Simulation summary

Q: What does DFT-HSE06 give for HgCoC$_{4}$N$_{4}$Se$_{4}$ (I$\bar{4}$, #82) (ε$_{biax}$ = -0.8% in the (001) plane)?
A: The unit-cell edge length a is 11.24 Å, the c is 5.427 Å, the ρ$_{calc}$ is 3.288 g/cc, the average nearest-neighbor distance is 1.507 Å, the shortest bond length from C to its first coordination sphere is 1.157 Å and the longest C–neighbour distance in the first coordination sphere is 1.157 Å.
In experiments on unstrained HgCoC4N4Se4 (I-4), a = 11.281 Å (X-ray diffraction).

Task: estimate the DFT-HSE06 result for CsClF$_{6}$ (R$\bar{3}$m, #166).
Answer: unit-cell edge length a 5.801 Å, ρ$_{calc}$ 3.118 g/cc and average nearest-neighbor distance 1.963 Å

Task: estimate the DFT-r2SCAN result for V5Ir (Cmmm) (+1.5% biaxial strain in the (100) plane).
Answer: unit-cell edge length a 4.227 Å, length of lattice vector b 12.72 Å, c 3.003 Å, ρ$_{calc}$ 9.195 g/cc, average nearest-neighbor distance 2.578 Å and shortest bond length from V to its first coordination sphere 2.571 Å

Task: estimate the DFT-r2SCAN result for Ba$_{4}$CuAgAu$_{2}$O$_{8}$ (I4/mmm, #139) (pressurized to 10 GPa).
Answer: unit-cell edge length a 5.390 Å, c 17.43 Å, ρ$_{calc}$ 8.148 g/cc, average nearest-neighbor distance 2.111 Å, shortest bond length from Au to its first coordination sphere 1.959 Å and longest Au–neighbour distance in the first coordination sphere 1.962 Å

Task: estimate the DFT-PBEsol result for Fe$_{2}$PtAu$_{3}$Ir$_{2}$ (Pmmm, #47) (ε$_{biax}$ = -1.6% in the (010) plane).
Answer: unit-cell edge length a 3.867 Å, length of lattice vector b 4.012 Å, c 7.553 Å, ρ$_{calc}$ 18.16 g/cc, average nearest-neighbor distance 2.692 Å and shortest bond length from Au to its first coordination sphere 2.690 Å

Task: estimate the DFT-r2SCAN result for Cd6SnS3Se4 (Cm) (-1% biaxial strain in the (001) plane).
Answer: unit-cell edge length a 17.15 Å, length of lattice vector b 3.956 Å, c 9.836 Å, ρ$_{calc}$ 6.451 g/cc, average nearest-neighbor distance 2.743 Å and shortest bond length from Se to its first coordination sphere 2.723 Å

Task: estimate the DFT-PBEsol result for Ti$_{5}$VAg$_{8}$ (Cmmm, #65) (ε$_{biax}$ = -1.2% in the (001) plane) (remark: not the ground state).
Answer: unit-cell edge length a 4.577 Å, length of lattice vector b 21.01 Å, c 4.665 Å, ρ$_{calc}$ 8.537 g/cc, average nearest-neighbor distance 2.723 Å and shortest bond length from Ti to its first coordination sphere 2.710 Å

Task: estimate the DFT-PBEsol result for Rb$_{2}$LiAuH$_{6}$ (I4/mmm, #139).
Answer: unit-cell edge length a 5.617 Å, c 9.685 Å, ρ$_{calc}$ 4.140 g/cc and average nearest-neighbor distance 1.934 Å